1. rhombohedral bismuth(III) telluride, lattice parameters and atomic positions from r2SCAN+rVV10: HLE17 theoretical min. direct gap 0.82 eV; vs measured: smallest direct gap 0.18 eV
2. B1 silver(I) bromide, single point on the r2SCAN geometry: r2SCANh theoretical min. direct gap 3.86 eV; vs measured: AgBr (phase not stated): smallest direct gap 4.44 eV (4.2 K, exciton peak plus binding energy, optical absorption)
3. tetragonal PbLi2GeS4 (I-42m, tetragonal), single point on the r2SCAN geometry: HISS theoretical min. direct gap 3.42 eV
4. double perovskite barium zinc tungstate: r2SCAN0 theoretical min. direct gap 5.71 eV
5. NaCl-type calcium telluride: revPBE theoretical min. direct gap 2.73 eV
6. monoclinic HfO2 (P21/c), on the r2SCAN structure: LC-ωPBE theoretical min. direct gap 11.40 eV; vs measured: smallest direct gap 5.61 eV (monoclinic, powder, 300 K, diffuse reflectance)
7. orthorhombic LGSe, single point on the r2SCAN geometry: DD-RSH-CAM with spin-orbit coupling theoretical min. direct gap 3.82 eV; vs measured: band gap 3.34 eV (single crystal, 298 K)
8. pyrophanite (manganese(II) titanate) (R-3, rhombohedral), r2SCAN+U relaxed structure: G0W0 from r2SCAN theoretical min. direct gap 3.36 eV
9. K3YF6 (P21/c): B3LYP theoretical min. direct gap 8.81 eV
10. orthorhombic zirconium triiodide (Pmmn, orthorhombic): BEEF-vdW theoretical min. direct gap 0.31 eV
11. rhombohedral TbRbSe2 (R-3m, rhombohedral), lattice parameters and atomic positions from r2SCAN+rVV10: DD-RSH-CAM (remark: 4f levels left out) theoretical min. direct gap 4.11 eV
12. orthorhombic Bi2Pb3S6 (Cmcm, orthorhombic): HSE06+D3 theoretical min. direct gap 1.10 eV
13. Eu2ZnGe2OS6 (P-421m): HSE06 theoretical min. direct gap 2.01 eV; vs measured: band gap 2.35 eV (powder, diffuse reflectance)
14. monoclinic Na6Si3OS8 (P21/c, monoclinic): LDA theoretical min. direct gap 3.50 eV
15. iridarsenite (iridium diarsenide): PBE0 theoretical min. direct gap 2.23 eV
16. orthorhombic Tl3AsS4 (Pnma, orthorhombic), lattice parameters and atomic positions from r2SCAN+rVV10: r2SCAN0 theoretical min. direct gap 3.08 eV; vs measured: band gap 1.8 eV
17. GdFe3(BO3)4 (R32), on the r2SCAN+U structure: HSE06 theoretical min. direct gap 3.76 eV
18. defect chalcopyrite HgIn2Te4 (I-4): HSEsol theoretical min. direct gap 1.28 eV; vs measured: band gap 0.86 eV (defect chalcopyrite, 298 K, structure assignment uncertain)
19. BaB6 (Pm-3m), on the r2SCAN structure: HSE06 with spin-orbit coupling theoretical min. direct gap 0.39 eV
20. monoclinic V2Ba2Te2O11 (P21/m, monoclinic): HSEsol theoretical min. direct gap 4.64 eV
21. 1T-platinum(IV) sulfide, lattice parameters and atomic positions from r2SCAN+rVV10: G0W0 from HSE06 theoretical min. direct gap 1.69 eV
22. Nowotny–Juza lithium zinc phosphide, single point on the r2SCAN geometry: PBEsol-1/2 theoretical min. direct gap 2.69 eV
23. monoclinic In2Li2SiS6 (Cc, monoclinic): RPBE theoretical min. direct gap 2.22 eV; vs measured: band gap 3.61 eV
24. BiCu3O2(SeO3)2Cl (Pmmn): HSE06+D3 theoretical min. direct gap 3.41 eV
25. palmierite-type barium orthovanadate: r²SCAN theoretical min. direct gap 4.35 eV; vs measured: optical gap 4.0 eV (rhombohedral, fundamental absorption boundary, optical absorption)
26. tetragonal thorium oxyselenide (P4/nmm, tetragonal), single point on the r2SCAN geometry: r2SCAN0 theoretical min. direct gap 2.59 eV; vs measured: band gap 1.65 eV (single crystal, single-crystal optical absorption)
27. Bi12GeO20 (I23): LAK theoretical min. direct gap 3.31 eV
28. chalcopyrite AIS: HSEsol theoretical min. direct gap 1.40 eV; vs measured: band gap 1.87 eV (chalcopyrite, direct)
29. rhombohedral KIO3 (R3m): HSE06, corrected for spin-orbit coupling theoretical min. direct gap 3.72 eV; vs measured: KIO3 (P1): optical gap 4.02 eV (single crystal, 298 K, optical absorption edge)
30. RDP (RDP) (I-42d, tetragonal): r²SCAN theoretical min. direct gap 6.23 eV
31. AuCl3 (P21/c): GGA-PBE (remark: it relaxed far from the starting structure) theoretical min. direct gap 1.44 eV
32. MgTe2O5 (Pbcn): r2SCANh theoretical min. direct gap 3.38 eV